Compound; Symmetry; Case; experiment; Theory; Calculated band-gap energy [eV]
AuLiGa; F-43m; (1 1 0) surface, film thickness 19.1 Å; -; PBE+D3(BJ); 0.00
Sc3In2N5; I4/mmm; (110) surface, 6.8 Å film; -; vdW-DF-C09; 0.77
YMnAs2; P4/nmm; (100) surface, 3.9 Å film; -; r²SCAN; 0.00
In4Te2SeS; Cm; -; -; PBE+D3(BJ); 0.19
BaTa2O6; Pbam; -; BaTa2O6 (orthorhombic): band gap = 4.1 eV; GGA-PBE; 2.93
GeSb2Se4; R3m; -; -; LDA; 0.21
NbAl3; -; slab model of the (100) surface, thickness t ≈ 8 Å; -; rSCAN; 0.00
SnO2; -; (001) film, about 8 Å thick, with Si for the outermost Sn; -; HSE; 1.90
InGaAsBi; R3m; (11-20) surface, 11.0 Å film; -; r2SCAN+D4; 0.57
SnO; Pmn21; two-dimensional crystal, N = 4 layers; SnO (P4/nmm): optical gap = 4.2 eV (nanostructure, 1 layer, electron energy-loss onset); HSE; 2.35
Ca2SnO4; Pbam; (0 1 0) surface, film thickness 4.8 Å; bulk Ca2SnO4 (Pbam): band gap = 5.05 eV; GGA-PBEsol; 2.51
Ca2Ti2MnO8; C2/m; (1 1 0) surface, film thickness 15.6 Å; -; B3LYP; 4.22
3C-SiC; -; (1 1 0) surface, 6.2-Å-thick slab passivated with hydrogen; bulk SiC (cubic 3C zincblende, F-43m): band gap = 2.4 eV; LDA; 2.37
CdZnSe2; R3m; (11-20) surface, 6.1 Å film; bulk CdZnSe2 (alloy, F-43m): band gap = 2.1 eV (experimental value quoted from Adachi's 2009 compilation); HSE06@PBE; 2.61
Ag3In; -; slab model of the (111) surface, thickness ~10 Å, Cd replacing the outermost Ag atoms; -; PBE+D3(BJ); 0.00
In2TeSe; P3m1; sheet, 1 layer; -; LDA; 1.02
Zn3SeTe2; P3m1; -; -; GLLB-SC; 1.25
As2Se3; C2/m; -; As2Se3 (amorphous): optical gap = 1.8 eV (300 K, optical absorption); PBE0@PBE; 1.50
wurtzite LiBr; -; (10-10) surface, film thickness 14.3 Å; bulk LiBr (NaCl structure, Fm-3m): band gap = 7.6 eV; HSE; 6.12
AgGaNBr; R3m; -; -; LDA; 0.00
TiVSi4; P21/m; (0 1 0) surface, film thickness 5.3 Å; -; r²SCAN; 0.00
ZnCd3Se4; P-43m; -; -; GGA-PBEsol; 0.78
YAl2InN4; Pmmm; -; -; HSE06@PBE; 2.08
K3S2O; P3; -; -; HSE06@PBE; 2.73